First-principles data

## Tl3TeBr [No. 12], -3% biaxial strain in the (100) plane
LDA results
theoretical smallest valence-to-conduction band gap at the same k-point: 0.838 eV

## Rb2PI5 [No. 107]
r2SCAN results
theoretical smallest valence-to-conduction band gap at the same k-point: 2.224 eV

## TaWIr6 [No. 123]
PBEsol results
electronic density of states near the Fermi level (within about 0.2 eV): 0.421 states/eV per atom
Voigt–Reuss–Hill shear modulus: 236.5 GPa
VRH Young's modulus: 584.5 GPa
elastic tensor component C11: 704.3 GPa
elastic tensor component C12: 155.2 GPa
elastic tensor component C13: 243.9 GPa

## PtNiCuAl3 [P3m1], -2.4% uniaxial strain along [1-100]
r2SCAN+rVV10 results
electronic density of states near the Fermi level (within about 0.2 eV): 0.243 states/eV per atom
uniaxial stress (+ tensile, − compressive): -4.620 GPa

## Ta3NbW2 [No. 123]
PET-OMat-S (machine-learned potential) results
lowest ω_opt(Γ) (< 0 if imaginary): 63.59 1/cm

## SrRh2As2 [No. 154]
PET-MAD-S 1.6 (machine-learned potential) results
ΔH_f: -0.88 eV per atom

## LiScBr4 [No. 10]
r2SCAN+D3(BJ) results
volume: 26.8 Å³ per atom

## Zn3PtGa4 [No. 123]
LDA results
electronic density of states near the Fermi level (within about 0.2 eV): 0.375 states/eV per atom

## La6GaFeO2 [No. 225]
SevenNet-l3i5 (machine-learned potential) results
remark: not the ground state; doubtful: the cell and its end members may not have kept one structure
excess enthalpy over a mechanical mixture of Pm-3m La3GaO and Pm-3m La3FeO: -3.116 meV atom⁻¹

## Fr3CsBr4I4 [No. 38]
SOGGA results
effective mass of electrons: 0.82 m0

## Ag2HgGeTe4 [No. 82]
PBEsol results
elastic tensor component C44: 20.51 GPa
Poisson's ratio from the Hill-averaged bulk and shear moduli: 0.359
polycrystalline longitudinal elastic wave velocity v_l: 3.164 km s⁻¹
speed of sound (shear waves, polycrystal): 1.482 km s⁻¹
Debye temperature from elastic constants: 157.7 K

## Hf2S [No. 194], +1.2% biaxial strain in the (10-10) plane
r2SCAN results
lowest ω_opt(Γ) (< 0 if imaginary): 75.85 1/cm

## B4P2AsSb [No. 160]
PBEsol results
remark: doubtful: the gap is so narrow that the bands may be inverted
effective mass of electrons: 0.32 m0

## Ca2SnGeP4 [I-4]
HSE06 results
ΔH_f: -0.57 eV per atom

## Sc2InAlN4 [No. 12]
PBEsol results
lowest ω_opt(Γ) (< 0 if imaginary): 149.1 1/cm
average high-frequency dielectric constant: 8.445
static refractive index n(0) averaged over directions: 2.906

## Ba3SrTa2O9 [No. 164], -1% biaxial strain in the (0001) plane
PBEsol results
volume: 15.3 Å³ per atom
experimental value: unstrained Ba3SrTa2O9 (P63/mmc): volume = 16.34 Å³/atom (diffraction)

## CaLaRu2Sn2 [No. 99]
HSE06 results
elastic tensor component C33: 100.9 GPa
elastic tensor component C44: 20.98 GPa
Poisson's ratio from the Hill-averaged bulk and shear moduli: 0.273
polycrystalline longitudinal elastic wave velocity v_l: 4.150 km s⁻¹
speed of sound (shear waves, polycrystal): 2.319 km s⁻¹
Debye temperature from elastic constants: 265.2 K

## Li2TaBiO6 [No. 146], +1.5% biaxial strain in the (0001) plane, other dimensions held
LDA results
theoretical smallest valence-to-conduction band gap at the same k-point: 1.676 eV

## TiPtAl [No. 194], +2.4% uniaxial strain along [11-20]
r2SCAN results
lowest ω_opt(Γ) (< 0 if imaginary): 86.31 1/cm

## ZrW3B4 [Pmm2]
r2SCAN results
electronic density of states near the Fermi level (within about 0.2 eV): 0.321 states/eV per atom

## Nb2RuAg [No. 123], on the lattice of Nb2RuNi
r2SCAN results
lowest ω_opt(Γ) (< 0 if imaginary): 164.5 1/cm

## Pb5S4Se [No. 139]
HSE06 results
theoretical E_gap: 0.79 eV

## Ga2Al2P3Sb [No. 35]
HSE06 results
ΔH_f: -0.47 eV per atom

## ScGa2N3 [No. 36]
r2SCAN results
theoretical E_gap: 2.88 eV